compound; symmetry; system; method; remark; result; measured
TaMo3; Pm-3n; -; EAM (force field); -; wavenumber of the lowest-lying optical phonon at the Brillouin zone centre (negative if imaginary) 96.45 cm^-1; -
Zn5MnO6; P3m1, no. 156; uniaxial strain ∥ [11-20]: +1.5%; PBE; -; total magnetic moment per atom 0.41 μB per atom; -
V2Ni; Fm-3m, no. 225; -; RPBE; -; wavenumber of the lowest-lying optical phonon at the Brillouin zone centre (negative if imaginary) 190.8 cm^-1; -
AgAuTcCl6; R3; -; optB88-vdW; -; cell volume per atom 22.7 Å³/atom; -
ZrGeSi; C2/c, no. 15; fixed TiGeSi cell; PBEsol; -; "mean distance to the closest neighbouring atom 2.557 Å; average distance from the Zr site to its 10 nearest neighbors 2.717 Å"; -
LiICl2; R-3m, no. 166; -; PBEsol+D3(BJ); -; cell volume per atom 28.8 Å³/atom; -
RbGaCuAs2; P-4m2; -; MS2; doubtful: it includes the strain energy of another functional's geometry; heat of formation -0.19 eV per atom; -
PdAu; R-3m; -; r2SCAN+rVV10; -; cell volume per atom 16.0 Å³/atom; -
ordered Ge0.25Si0.75O2; P3, no. 143; external pressure of 1.5 GPa; PBEsol; -; cell volume per atom 15.6 Å³/atom; -
In2BiLaO6; P-3m1, no. 164; -; PBEsol; -; "crystal density 7.296 g/cm3; mean distance to the closest neighbouring atom 2.170 Å; lattice constant a 3.773 Å; cell length c 12.44 Å; average distance from the La site to its 6 nearest neighbors 2.403 Å"; -
GaIn2Sb3; Imm2, no. 44; -; PBEsol; without LO-TO splitting; highest Γ-point phonon frequency 204 cm^-1; -
ordered Mg0.25Zn0.75S; Pm, no. 6; Pm site ordering, fraction of unlike pairs = 42%; PBE+D4; -; calculated band gap E_g 2.37 eV; Mg0.25Zn0.75S (alloy, P63mc): band gap 3.95 eV (film, 300 K, optical transmission)